{"compound": "Be2SnSiP4", "space_group": "#82", "system": "biaxially strained by +1% in the (001) plane", "method": "PBEsol", "frequency of the lowest Γ-point optical mode (negative values denote imaginary frequencies) [1/cm]": 128.7}
{"compound": "ordered Cs1.5Li1.5Sb", "space_group": "#166", "method": "LDA", "frequency of the lowest Γ-point optical mode (negative values denote imaginary frequencies) [1/cm]": 33.94, "mean high-frequency relative permittivity": 6.511, "static refractive index n(0) averaged over directions": 2.552}
{"compound": "WMnAl", "space_group": "#107", "method": "MACE-MPA-0 (machine-learned potential)", "volume [Å³ per atom]": 14}
{"compound": "ThTlInF6", "space_group": "#174", "method": "SevenNet-l3i5 (machine-learned potential)", "frequency of the highest optical mode at Γ in the computed cell [1/cm]": 438.7}
{"compound": "Ca4ScGa5O13", "space_group": "I-4", "method": "r²SCAN", "remark": "doubtful: the cells may differ in a second way, such as a distortion that only some of them made, so their differences needn't come from the stated change", "volume [Å³ per atom]": 15}
{"compound": "ordered InP0.8Sb0.2", "space_group": "#8", "system": "+3% uniaxial deformation along [100], cell otherwise fixed", "method": "PET-OMAD-S+D3(BJ) (machine-learned potential)", "remark": "without LO-TO splitting", "highest Γ-point phonon frequency [1/cm]": 321}
{"compound": "1T-Li2NiO2", "method": "HSE06", "volume [Å³ per atom]": 8, "experimental value": "Li2NiO2 (Immm): volume = 9.39 Å³/atom (diffraction)"}
{"compound": "InHgBi2P2", "space_group": "#6", "method": "HSE06", "Debye temperature (elastic) [K]": 147.6}
{"compound": "InGa2Al2Sb5", "space_group": "#119", "method": "r²SCAN", "calculated min. direct gap [eV]": 0.655}
{"compound": "AuCd2GaO4", "space_group": "I-42m", "method": "optB86b-vdW", "DOS within ~0.2 eV of E_F [states/eV per atom]": 0.331}
{"compound": "TaNiAl", "space_group": "#187", "system": "lattice parameters set to TaNiGa values", "method": "LDA", "magnetic moment [μB/atom]": 0.0}
{"compound": "HfVO4", "space_group": "#109", "method": "HSE06", "remark": "doubtful: the cell and its end members may not have kept one structure", "energy of mixing ΔE_mix (reference states: VO2 and HfO2, both in space group P42/mnm) [meV/atom]": 43.08}
{"compound": "AgPN2", "space_group": "#122", "method": "MS0", "volume [Å³ per atom]": 11}
{"compound": "Pt2TeSSe2", "space_group": "#12", "method": "BEEF-vdW", "remark": "doubtful: it relaxed to a cell whose proportions differ from the given one's by over 8%", "energy of mixing ΔE_mix (reference states: PtSSe and PtTeSe, both in space group P2/m) [meV/atom]": 15.14}
{"compound": "Zn3PdAg", "space_group": "#15", "method": "r2SCAN+rVV10", "formation enthalpy [eV/atom]": -0.2}
{"compound": "AlNiF6", "space_group": "#148", "method": "PBEsol", "remark": "doubtful: the cell is unstable against strain in DFT", "second-order elastic constant C11 [GPa]": -27.20, "second-order elastic constant C12 [GPa]": -115.6, "second-order elastic constant C13 [GPa]": -91.56, "second-order elastic constant C33 [GPa]": -0.97, "second-order elastic constant C44 [GPa]": 66.48}
{"compound": "Sr2MgAg", "space_group": "#160", "method": "LDA", "formation enthalpy [eV/atom]": -0.1}
{"compound": "half-Heusler HfIrSb", "space_group": "#216", "method": "r²SCAN", "volume [Å³ per atom]": 21}
{"compound": "MgO", "space_group": "#160", "method": "PET-OMAD-S (machine-learned potential)", "remark": "without LO-TO splitting", "highest Γ-point phonon frequency [1/cm]": 635, "experimental value": "MgO (rocksalt, Fm-3m): highest zone-centre phonon = 396.5 cm⁻¹ (single crystal, 295 K, infrared reflectance)"}
{"compound": "MgZr2Rh3", "space_group": "#123", "method": "PBEsol", "remark": "without LO-TO splitting", "highest Γ-point phonon frequency [1/cm]": 324}
{"compound": "YTi2Mn3", "space_group": "#123", "method": "PBEsol", "magnetic moment [μB/atom]": 0.6}
{"compound": "K2CaTiS4", "space_group": "#10", "method": "r²SCAN", "formation enthalpy [eV/atom]": -1.7}
{"compound": "CuAlO2", "space_group": "#33", "method": "AM05", "electron effective mass m* [mₑ]": 0.48}
{"compound": "Ti2VAlN2", "space_group": "Imm2", "method": "r²SCAN", "volume [Å³ per atom]": 12}
{"compound": "InGaBP3", "space_group": "#186", "system": "-3% biaxial (0001) strain at constant perpendicular cell length", "method": "sX-LDA", "remark": "doubtful: the gap is so narrow that the bands may be crossed or inverted", "calculated electronic band gap [eV]": 0.1}
{"compound": "V2Co", "space_group": "I4/mcm", "method": "HSE03", "second-order elastic constant C33 [GPa]": 409.7, "second-order elastic constant C44 [GPa]": 76.22, "Poisson's ratio (Voigt–Reuss–Hill average)": 0.386, "speed of sound (longitudinal, polycrystalline) [km s⁻¹]": 6.526, "shear sound speed (polycrystalline) [km s⁻¹]": 2.813, "Debye temperature (elastic) [K]": 411.0}
{"compound": "Hg2Cd3S4Se", "space_group": "#160", "method": "LDA", "formation enthalpy [eV/atom]": -0.5}
{"compound": "AlGeTe2", "space_group": "#166", "method": "vdW-DF", "frequency of the lowest Γ-point optical mode (negative values denote imaginary frequencies) [1/cm]": -61.83}
{"compound": "LaAu4In", "space_group": "F-43m", "method": "r²SCAN", "volume [Å³ per atom]": 21}
{"compound": "Ca3Pt4Zn", "space_group": "I4/mmm", "method": "optPBE-vdW", "calculated electronic band gap [eV]": 0.0}
{"compound": "Ba2SrSiCl2", "space_group": "#71", "method": "HSE06", "calculated electronic band gap [eV]": 0.5}
{"compound": "HgBe4STe4", "space_group": "#160", "method": "HSEsol", "calculated electronic band gap [eV]": 1.0}